Simulation summary

tetragonal KV2F6 [P4/mmm], element: V | PBEsol+U+V | mean U by linear response 6.26 eV | mean V to the ligands by linear response 1.62 eV | d share of the valence-band top by PBEsol+U+V 81 %
Ca2RuO3I [Cmcm], double counting: following, kelvin: 600 | PBEsol+DMFT at 600 K, paramagnetic | gap of the paramagnet by DMFT 0.0 eV | paramagnet's largest lasting local moment along one axis by DMFT 0.9 μB | largest instantaneous local moment along one axis by DMFT 1.40 μB
ZnMnF6 [R-3] | GGA-PBE | formation energy -2.33 eV per atom
2H-MoTe2 [P63/mmc] | the RPA on formation and cohesion (on PBEsol's orbitals) | formation energy by the RPA -0.35 eV per atom | cohesive energy by the RPA 3.92 eV per atom; vs experiment: cohesive energy = 4.05 eV per atom (heats of formation); MoTe2 (P21/m): formation enthalpy = -84 kJ/mol (powder, 298.15 K, quoted from O'Hare and Hope)
rhombohedral BPH3F5 [R3] | r2SCAN+D4 | magnetic moment 0.00 μB per atom
tetragonal La2Pt2Bi [P4/mbm] | r²SCAN | energy above competing phases 36 meV/atom | states at Fermi level 0.52 per eV per atom
orthorhombic KAgCoTe2 [Cccm] | r2SCAN+rVV10 | theoretical least direct gap 0.78 eV
monoclinic LaYH4Cl2 [Pm] | r2SCAN+rVV10 | magnetic moment 0.00 μB per atom
hexagonal Fe3O3(BO3) [P6_3/m], transition: Néel | r2SCAN linear response | mean-field Néel temperature by linear response 985 K
tetragonal Rb3Mg2Cl4F7 [I4/mmm] | r2SCAN+rVV10 | density 3.14 g/cm³ | energy above competing phases 3 meV/atom | cohesive energy 3.77 eV/atom
tetragonal MnCl2 (manganese chloride) [P4_2/mnm] | r2SCAN+U+rVV10 | density 3.11 g/cm³; vs experiment: MnCl2 (scacchite, R-3m): density = 2.977 g/cm³ (given as specific gravity)
orthorhombic USi (uranium monosilicide) [Imma] | r²SCAN | formation energy -0.38 eV per atom; vs experiment: USi (phase not stated): formation enthalpy = -0.416 eV/atom (298 K)
LiBO2 [P41212] | G0W0 from r2SCAN, before the exciton | theoretical band gap by G0W0, before the exciton 11.20 eV
rhombohedral LaPt5Bi [R-3m], no spin | r²SCAN | density 16.22 g/cm³ | cohesive energy 5.62 eV/atom | states at Fermi level 0.492 per eV per atom
monoclinic LiGd2VO6 [P2_1/c] | GGA-PBE | magnetic moment 0.00 μB per atom
tetragonal CsMgSb [P4/nmm] | r2SCAN+rVV10 | magnetic moment 0.00 μB per atom
orthorhombic Li2SiO3 (lithium metasilicate) [Cmc2_1] | r2SCAN0 | magnetic moment 0.00 μB per atom
monoclinic PdCrCl6 [P2/c] | r2SCAN+U+rVV10 | largest atomic moment 2.74 μB | magnetisation 0.00 T | lead of parallel spins over the best other order -11 meV per magnetic atom
rhombohedral KMnF4 (potassium tetrafluoromanganate(III)) [R-3] | GGA-PBE | magnetic moment 0.67 μB per atom
rhombohedral DyLuS3 [R32] | the free ion's multiplets | free f ion's effective moment at 300 K 10.6 μB
fluorite-type barium fluoride | r2SCAN+U ΔSCF estimate | estimated depth of Eu²⁺'s 5d level below the conduction band 0.33 eV
rhombohedral LiBiTe2 [R-3m] | HSE | theoretical band gap 1.59 eV
tetragonal Fe6Co2C [I4/mmm] | r²SCAN | volume 11.1 Å³ per atom
KCu2F6 [I41/amd] | r²SCAN | density 3.63 g/cm³ | energy above competing phases 8 meV/atom | cohesive energy 3.64 eV/atom | states at Fermi level 0.14 per eV per atom